{"formula": "tetragonal CuBaPS4", "sg": "I-4", "case": "(100)-oriented surface, 16.9 Å film", "xc": "PBEsol", "ionization energy [eV]": 4.88}
{"formula": "Mg2RhAu", "sg": "P4/mmm", "case": "(110) surface, 11.4 Å film", "xc": "HSE06", "electron work function [eV]": 4.35}
{"formula": "rhombohedral GaBSb2", "sg": "R3m", "case": "neutral antimony vacancy (next to 1 B and 3 Ga), 28-atom cell", "xc": "PBEsol", "DOS within ~0.4 eV of EF [states/eV per atom]": 0.203}
{"formula": "Ba4Sr2Ca3", "sg": "C2/m", "case": "(010) surface, 7.0 Å film", "xc": "HISS", "electron work function [eV]": 2.52}
{"formula": "CaTi2O4-type Cr2FeO4", "case": "neutral iron vacancy, 42-atom cell", "xc": "r2SCAN", "remark": "doubtful: the moment doesn't fit the electron count, so bands are partly filled on this k-mesh", "net spin magnetisation per cell [μ_B]": 3.345, "largest local spin magnetic moment μ_spin [μ_B]": 3.712}
{"formula": "triclinic ordered PtSe0.75S0.25", "sg": "P-1", "xc": "HLE17", "remark": "doubtful: the gap is so narrow that the bands may be inverted", "average electron effective mass [m₀]": 0.43}
{"formula": "trigonal Ti2NbSiC4", "sg": "P3m1", "case": "(11-20)-oriented surface, 4.9 Å film", "xc": "r2SCAN", "average nearest-neighbor distance [Å]": 1.927, "slab thickness d between the centres of the outermost atoms [Å]": 3.349, "shortest interatomic contact [Å]": 1.807}
{"formula": "orthorhombic SnPdPtRh", "sg": "Pmmm", "case": "neutral tin vacancy, 32-atom cell, from the pure elements", "xc": "vdW-DF-C09", "remark": "doubtful: it includes the strain energy of another functional's geometry", "E_form [eV]": 4.04}
{"formula": "FeSi-type RuSi", "sg": "P213", "xc": "HSE06", "calculated widest gap in the density of states around EF [eV]": 0.784, "calculated ε(lowest unoccupied) − ε(highest occupied) [eV]": 0.784, "experiment": "band gap = 0.31 eV (activated resistivity)"}
{"formula": "tetragonal AuRhFe2", "sg": "P4/mmm", "case": "gallium substituting for gold, 1 in 8", "xc": "r2SCAN", "unit-cell parameter a [Å]": 3.845, "unit-cell edge length c [Å]": 3.770, "average bond length at the dopant site (12 nearest neighbors) [Å]": 2.670, "ΔV_atom/V_atom [%]": -0.810}
{"formula": "trigonal BiKS2", "sg": "P-3m1", "case": "(10-10)-oriented surface, 10.5 Å film", "xc": "LAK", "remark": "doubtful: it includes the strain energy of another functional's geometry", "E_surf [J/m2]": 0.35}
{"formula": "Zn2Co3Ge2", "case": "(0001)-oriented film, about 13 Å thick (on the ordered crystal's own axes), with Ag for the outermost Zn", "xc": "HSE06", "calculated Eg [eV]": 0.00}
{"formula": "cubic ZnCoRhTi", "sg": "F-43m", "case": "(110)-oriented surface, 6.2 Å film", "xc": "HSE06", "DOS within ~0.2 eV of EF [states/eV per atom]": 0.575}
{"formula": "tetragonal Rh4TiMg3", "sg": "P4/mmm", "case": "neutral rhodium vacancy, 32-atom cell, from the pure elements", "xc": "PET-MAD-S 1.6 (machine-learned potential)", "E_form [eV]": 2.01}
{"formula": "cotunnite HfO2", "sg": "Pnma", "case": "magnesium substituting for hafnium, 1 in 8", "xc": "HSE06", "calculated widest gap in the density of states around EF [eV]": 3.507, "calculated ε(lowest unoccupied) − ε(highest occupied) [eV]": 1.183, "net spin magnetisation per cell [μ_B]": 2, "largest local spin magnetic moment μ_spin [μ_B]": 0.522, "experiment": "undoped HfO2 (monoclinic, P21/c): band gap = 5.7 eV"}
{"formula": "rhombohedral Zn4MgS4Te", "sg": "R3m", "case": "arsenic substituting for sulfur (site 3 of 4), 1 in 16", "xc": "HSE06", "calculated ε(lowest unoccupied) − ε(highest occupied) [eV]": 0.000}
{"formula": "MgY4Ag5", "sg": "P4/mmm", "case": "neutral Ag vacancy (site 1 of 3), 40-atom cell", "xc": "r2SCAN", "DOS within ~0.4 eV of EF [states/eV per atom]": 0.688}
{"formula": "BeCN2", "case": "(100)-oriented film, about 9 Å thick (on the ordered crystal's own axes), with Ge for the outermost C", "xc": "LDA", "ionization energy [eV]": 5.14}
{"formula": "monoclinic Ni8HfMg3", "sg": "Cm", "xc": "r2SCAN", "unit-cell parameter a [Å]": 8.282, "b-axis length [Å]": 4.781, "unit-cell edge length c [Å]": 8.286}
{"formula": "triclinic Ni5Sb2", "sg": "P-1", "case": "bismuth substituting for antimony (10-fold site), 1 in 8", "xc": "r²SCAN+rVV10+SOC", "remark": "doubtful: it includes the strain energy of another functional's geometry", "energy of substitution [eV]": 1.29}
{"formula": "tetragonal Al4Ir5W", "sg": "P4/mmm", "case": "(110)-oriented surface, 8.2 Å film", "xc": "rev-vdW-DF2", "remark": "doubtful: it includes the strain energy of another functional's geometry", "E_surf [J/m2]": 2.54}
{"formula": "monoclinic ScBa2P2", "sg": "C2/c", "case": "selenium substituting for phosphorus, 1 in 12", "xc": "HSE06", "energy of substitution [eV]": -0.45}
{"formula": "YCuZn", "sg": "P-62m", "case": "(10-10) surface, 12.2 Å film", "xc": "r2SCAN", "average nearest-neighbor distance [Å]": 2.674, "slab thickness d between the centres of the outermost atoms [Å]": 10.93, "shortest interatomic contact [Å]": 2.559}
{"formula": "hexagonal YLaO3", "sg": "P-6m2", "case": "zirconium substituting for lanthanum, 1 in 6", "xc": "r²SCAN+SOC", "energy of substitution [eV]": 0.51}